First-principles data

Q: What does GGA-PBE give for a (100)-oriented HInO2 surface (space group Pmn2_1, orthorhombic) (10.0 Å film)?
A: The theoretical lowest direct band-gap energy E_dir is 1.543 eV.
When HInO2 (Pmn21) is measured, the optical gap is 3.7 eV (at an unstated temperature, by diffuse reflectance, on a powder).

Q: What does HSE06@PBE give for a (110)-oriented surface of orthorhombic tridymite (SiO2) (space group C222_1, orthorhombic) (4.4 Å film)?
A: The theoretical lowest direct band-gap energy E_dir is 7.340 eV.
Experimentally, bulk SiO2 (P42/mnm) has an optical gap of 8.75 eV (single crystal, 290 K, optical absorption threshold).

Q: What does HSE06@PBE give for AgTlTe (space group Pnma)?
A: The theoretical lowest direct band-gap energy E_dir is 1.212 eV.

Q: What does vdW-DF-C09 give for Ga3AlP3As (space group R3m)?
A: The theoretical lowest direct band-gap energy E_dir is 1.459 eV.

Q: What does HSE06@PBE give for the (001) surface of NaH (space group Fm-3m) (16.8 Å film)?
A: The theoretical lowest direct band-gap energy E_dir is 4.699 eV.

Task: estimate the PBE+D3(BJ) result for the (100) surface of Ga3AsSb2 (space group Imm2) (8.6 Å film).
Answer: theoretical lowest direct band-gap energy E_dir 0.929 eV

Task: estimate the HSE result for a (110)-oriented anatase TiO2 surface (space group I4_1/amd, tetragonal) (6.7 Å film).
Answer: theoretical lowest direct band-gap energy E_dir 3.692 eV
As measured, bulk TiO2 (anatase, I41/amd) has a smallest direct gap of 3.98 eV (experiment quoted from earlier work).

Task: estimate the HSE06@PBE result for an isolated sheet of AsN (space group Cmc2_1, orthorhombic) (1 layer).
Answer: theoretical lowest direct band-gap energy E_dir 2.792 eV

Task: estimate the DFT-LDA result for an isolated sheet of Ge2Sc2Se5 (space group P-3m1, trigonal) (2 layers).
Answer: theoretical lowest direct band-gap energy E_dir 0.787 eV

Task: estimate the HSE06@PBE result for a (001)-oriented rock-salt RbCl surface (space group Fm-3m, cubic) (10.0 Å film).
Answer: theoretical lowest direct band-gap energy E_dir 5.992 eV
Experiment gives bulk RbCl (Fm-3m) a band gap of 8.29 eV.

Task: estimate the HSE06@PBE result for an isolated sheet of ordered In0.5Ga0.5S (space group P-3m1, trigonal) (2 layers).
Answer: theoretical lowest direct band-gap energy E_dir 2.408 eV

Task: estimate the HSE06@PBE result for a (100)-oriented ordered In0.5Al0.5N surface (space group Pna2_1, orthorhombic) (14.3 Å film).
Answer: theoretical lowest direct band-gap energy E_dir 2.308 eV
In the lab, In0.5Al0.5N (alloy, wurtzite, P63mc) shows an optical gap of 2.56 eV (film, sputtered on sapphire, degenerate n-type 10^20-10^21 cm-3, Burstein-Moss shifted).